1. C2SiTi3 MAX phase: revTPSS isotropic shear modulus 151 GPa, aggregate Young's modulus 359 GPa, orientation-averaged Poisson's ratio 0.192, elastic constant C11 381 GPa, elastic constant C12 89.7 GPa, elastic constant C13 109 GPa [measured: shear modulus 139 GPa, Young's modulus 320 GPa (approximate value), Poisson's ratio 0.2]
2. orthorhombic perovskite NaO3Os: rVV10 isotropic shear modulus 86.9 GPa, aggregate Young's modulus 219 GPa, orientation-averaged Poisson's ratio 0.262, elastic constant C11 269 GPa, elastic constant C12 72.8 GPa, elastic constant C13 138 GPa
3. cubic GeMg2: BEEF-vdW isotropic shear modulus 42.8 GPa, aggregate Young's modulus 99.8 GPa, orientation-averaged Poisson's ratio 0.166, elastic constant C11 107 GPa, elastic constant C12 21.3 GPa, elastic constant C13 21.3 GPa [measured: shear modulus 46.9 GPa (single crystal, isotropic average of measured single-crystal elastic constants), C11 117.9 GPa, C12 23 GPa (sound velocities)]
4. CdCr2Se4 spinel: revPBE+D3 (remark: D3 may have made this false) isotropic shear modulus 22.0 GPa, aggregate Young's modulus 60.4 GPa, orientation-averaged Poisson's ratio 0.370, elastic constant C11 94.0 GPa, elastic constant C12 69.6 GPa, elastic constant C13 69.6 GPa
5. L12 AlZr3: revPBE isotropic shear modulus 54.2 GPa, aggregate Young's modulus 137 GPa, orientation-averaged Poisson's ratio 0.263, elastic constant C11 143 GPa, elastic constant C12 72.8 GPa, elastic constant C13 72.8 GPa [measured: Young's modulus 135 GPa (L1_2)]
6. FeNbSb half-Heusler: revPBE+D3 isotropic shear modulus 92.8 GPa, aggregate Young's modulus 239 GPa, orientation-averaged Poisson's ratio 0.287, elastic constant C11 352 GPa, elastic constant C12 104 GPa, elastic constant C13 104 GPa
7. lanthanum sulfide La3S4 (#220): vdW-DF2 isotropic shear modulus 15.3 GPa, aggregate Young's modulus 42.5 GPa, orientation-averaged Poisson's ratio 0.387, elastic constant C11 79.4 GPa, elastic constant C12 54.4 GPa, elastic constant C13 54.4 GPa
8. Mn5Si3O12 (Ia-3d): GGA-PBE isotropic shear modulus 46.0 GPa, aggregate Young's modulus 124 GPa, orientation-averaged Poisson's ratio 0.344